DFT results

When the Sc<sub>2</sub>GaSn<sub>3</sub> (001) surface (I4<sub>1</sub>/amd, no. 141) (15.1-Å-thick slab) is calculated with DFT-PBEsol, the theoretical band-gap energy is 0.00 eV.

When the point defect Ga<sub>Cd</sub> in chalcopyrite cadmium tin phosphide (I-42d, no. 122) (1/8 substitution) is calculated with HLE16, the theoretical widest gap in the density of states around E<sub>F</sub> is 0.715 eV and the theoretical energy gap between occupied and unoccupied states is 0.000 eV. In the lab, undoped CdSnP2 (I-42d) shows a band gap of 1.17 eV.

We ran DFT-PBEsol on K<sub>2</sub>CdGeSe<sub>4</sub> (I-42m, no. 121) and found that its volume is 26.7 Å^3/atom.

When the point defect Br<sub>Te</sub> in neptunium monotelluride (Fm-3m, no. 225) (1/16 substitution) is calculated with DFT-HSE06, the total spin magnetic moment of the cell is 69.72 μ_B and the highest spin magnetic moment among all atomic sites is 4.098 μ_B.

We ran optB88-vdW on hexagonal tungsten disilicide (P6<sub>2</sub>22, no. 180) and found that its formation energy is -0.12 eV/atom. Experimentally, WSi2 (MoSi2-type, C11b, I4/mmm) has a formation enthalpy of -92 kJ/mol (298 K).

When the neutral point defect V<sub>Ti</sub> in TiCu<sub>2</sub>Sb (P4/mmm, no. 123) (32-atom supercell, referenced to the pure elements) is calculated with DFT-PBEsol, the formation energy E<sub>f</sub> is 1.50 eV.

When the neutral point defect V<sub>Sr</sub> (site 1 of 2) in Sr<sub>3</sub>HfNb<sub>2</sub>O<sub>9</sub> (P4/mmm, no. 123) (30-atom supercell, referenced to the pure elements) is calculated with MACE-MPA-0 (machine-learned potential), the formation energy E<sub>f</sub> is 1.99 eV.

We ran DFT-HSE06 on the neutral point defect V<sub>O</sub> (site 1 of 5) in LaBSiO<sub>5</sub> (P3<sub>1</sub>, no. 144) (calculated in a cell of 24 atoms) and found that its theoretical widest gap in the density of states around E<sub>F</sub> is 5.311 eV and its theoretical energy gap between occupied and unoccupied states is 5.311 eV.

When CaMg<sub>5</sub>Se<sub>6</sub> (C2/m, no. 12) is calculated with PET-MAD-S 1.6 (machine-learned potential) (remark: without LO-TO splitting), the top zone-centre optical mode is 324 cm^-1.

We ran DFT-PBEsol on RuCo4NiCu2 (Immm) and found that its formation energy is 0.18 eV/atom.

When PtCuAl<sub>6</sub> (Pmmm, no. 47) is calculated with r2SCAN+D3(BJ)+SOC, the DOS near E<sub>F</sub> (about ±0.4 eV) is 0.333 states/eV per atom.

When Mn<sub>2</sub>Fe<sub>5</sub>Ni<sub>7</sub> (P4/mmm, no. 123) is calculated with DFT-r2SCAN (remark: doubtful: it relaxed to a cell whose proportions differ from the given one's by over 8%), the DOS near E<sub>F</sub> (about ±0.4 eV) is 0.642 states/eV per atom, the spin polarisation near the Fermi level is -54.94 % and the highest spin magnetic moment among all atomic sites is 3.670 μ_B.

When the TiVC (100) surface (I-4m2, no. 119) (4.1-Å-thick slab) is calculated with DFT-r2SCAN, the average distance from each atom to its closest neighbor is 2.011 Å, the z<sub>max</sub> − z<sub>min</sub> of the slab's atomic positions is 2.419 Å and the min. internuclear distance is 1.944 Å.

We ran DFT-PBEsol on a neutral H vacancy (5-fold site) in CsKPdH2 (I4mm) (25-atom cell) (remark: doubtful) and found that its theoretical widest gap in the density of states around E<sub>F</sub> is 0.661 eV.

When Pd<sub>4</sub>CuAg (P-1, no. 2) is calculated with MACE-MPA-0 (machine-learned potential), the volume is 15.4 Å^3/atom.

We ran DFT-HSE06 on the tetragonal yttrium dicarbide (001) surface (I4/mmm, no. 139) (15.4-Å-thick slab) and found that its theoretical band-gap energy is 0.00 eV. Experimentally, bulk YC2 (CaC2 type (C11a), body-centred tetragonal, I4/mmm) has a band gap of 0 eV (a metal, no gap).